Computed values

Calculations on ordered W0.5Mo1.5N (C2/m, #12) with DFT-LDA yield a N(E) within ~0.4 eV of EF of 0.562 states/eV per atom.

Calculations on Ni8CO (P4/mmm, #123) (+1% [001] uniaxial strain) with GGA-PBEsol yield an average strain perpendicular to the loading direction of -0.251 %.

When MoAlB (Cmcm) is measured, a = 3.212, b = 13.985, c = 3.102 Å (diffraction, on the paper's own axes). When MoAlB (Cmcm) at ambient pressure is measured, the density is 6.373 g/cm³. Calculations on MoAlB MAB phase (Cmcm, #63) (external pressure of 10 GPa) with r²SCAN yield an a-axis lattice constant of 3.163 Å, a b-axis length of 13.76 Å, a c-axis length of 3.062 Å, a mass per unit volume of 6.667 g cm⁻³, a mean nearest-neighbour distance of 2.135 Å and a shortest Al–neighbor distance in the first coordination shell of 2.275 Å.

With GGA-PBE, we obtain for ordered Sn0.5Ge0.5Si2N4 (Pm, #6) (under biaxial strain of +1.6% in the (001) plane) an a-axis lattice constant of 8.012 Å, a b-axis length of 3.085 Å, a c-axis length of 7.924 Å, a mass per unit volume of 4.068 g cm⁻³, a mean nearest-neighbour distance of 1.777 Å and a shortest Sn–neighbor distance in the first coordination shell of 1.959 Å.

With CHGNet 0.3.0 (machine-learned potential), we obtain for an atomically thin sheet of WTe2 (tungsten telluride) (+1.6% equibiaxial in-plane strain) a lowest optical-branch frequency at the BZ center (negative for an imaginary mode) of 82.00 cm^-1.

Calculations on Sr2TiNbO6 (P4/mmm) (+1.5% uniaxial strain along [100]) with r²SCAN yield a N(E) within ~0.2 eV of EF of 0.208 states/eV per atom.

With GGA-PBEsol, we obtain for Cu2NF (P-4m2, #115) (under biaxial strain of -1.6% in the (001) plane) a N(E) within ~0.2 eV of EF of 0.322 states/eV per atom and a mean Fermi speed of 3.529 10⁵ m/s.

With PBE+D3, we obtain for Bi6Te5Se (P3m1, #156) (under biaxial strain of -2% in the (0001) plane) (remark: doubtful: it includes the strain energy of another functional's geometry) an energy relative to the unstrained structure of 11.33 meV/atom.